[r2SCAN, for one domain at 0 K] Bi2ScAlO6 (R3): absolute c-axis piezoelectric strain coefficient d33 = 19.5 pC/N
[Boltzmann transport in two models of scattering (r2SCAN's bands fitted to HSE06's, with spin-orbit coupling)] Y2SiCl2 (P-3m1), temperature: 300, bands: hse06, doping: 20: two-signed thermoelectric power at T = 300 K = -308 uV/K
[PBEsol] BaPt2 (Fd-3m): line resistivity at 8 nm linewidth and 300 K (square cross-section) = 50.4 micro-ohm cm
[r2SCAN+rVV10] ThC2 (No. 152): cell volume per atom = 15.4 Å^3/atom [experimental value: ThC2 (C2/c): volume = 14.69 Å³/atom (diffraction)]
[r2SCAN+rVV10] Sn2TeCl2 (R-3m): effective mass of electrons = 0.28 m_e
[r2SCAN] Ba3Ge5 (No. 63): magnetic moment = 0.00 μB per atom
[r2SCAN] CaZnSn (No. 186): cell volume per atom = 23.6 Å^3/atom [experimental value: volume = 23.86 Å³/atom (diffraction)]
[r2SCAN] Ag2ZnP2O7 (No. 136): density = 4.81 g cm⁻³, energy relative to competing phases = 19 meV per atom, cohesion energy = 4.58 eV per atom
[r2SCAN] Lu4Nb3SbO16 (C2): magnetic moment = 0.00 μB per atom
[r2SCAN] CaPdSn (No. 62): magnetic moment = 0.00 μB per atom
[PBE] RbNbMoO6 (R3m): density = 4.69 g cm⁻³, energy relative to competing phases = 140 meV per atom, cohesion energy = 5.84 eV per atom
[PBEsol] Th2IrGe2 (C2/m): cell volume per atom = 22.1 Å^3/atom
[GW (G0W0 from r2SCAN)] KSbCl6 (No. 15), start: r²SCAN: calculated electronic band gap = 4.68 eV
[r2SCAN] PtInGa (No. 129): magnetic moment = 0.00 μB per atom
[r2SCAN+rVV10] RaBaNH (R-3m): density = 6.53 g cm⁻³, energy relative to competing phases = 9 meV per atom, cohesion energy = 3.39 eV per atom
[r2SCAN+rVV10] TlCa2SbTe4 (Cmmm): static dielectric constant ε0 = 89.7
[r2SCAN+rVV10] CaTl3O (No. 123): difference between the maximum and minimum plasma frequencies = 7.35 eV
[r2SCAN, of the electrons alone] SnIBr (No. 62): double refraction = 0.337, refractive index n = 2.506
[r2SCAN] NaLi3SiO4 (No. 88): magnetic moment = 0.00 μB per atom
[r2SCAN] ordered BaSn0.5Ge0.5O3 (No. 225): magnetic moment = 0.00 μB per atom
[r2SCAN+rVV10, averaged at 300 K] CaIn2Te4 (No. 121): avg. mh* = 1.44 m_e
[r2SCAN] NaAgBr2 (No. 59): density = 3.98 g cm⁻³, energy relative to competing phases = 46 meV per atom, cohesion energy = 2.74 eV per atom
[r2SCAN+D4] CdSbBr2 (No. 164): minimum energy spacing between the highest and second-highest valence bands near the band edge = 0.00 eV, effective hole mass mh* along the direction of smallest mass = 0.25 m_e, VB1–VB2 splitting at the VBM = 0.00 eV, average in-plane mh* = 0.25 m_e
[Boltzmann equation in PET-MAD, on a structure that the potential relaxed and DFT didn't] scheelite-type ZrSiO4, temperature: 300, grain: 20: fractional contribution of the wave-like channel to κph at T = 300 K from the BTE using a machine-learning potential (MLP) = 2 %, fraction of the scattering of heat-carrying phonons arising from four-phonon (4ph) processes at 300 K in a Boltzmann transport calculation with a machine learning interatomic potential (MLIP) = 2 %, MLIP-BTE mean free path Λ50 at 50% thermal conductivity accumulation at 300 K = 44.4 nm, average lattice thermal conductivity at 300 K for a grain size of 20 nm (BTE, machine-learning potential) = 6.01 W/(m·K)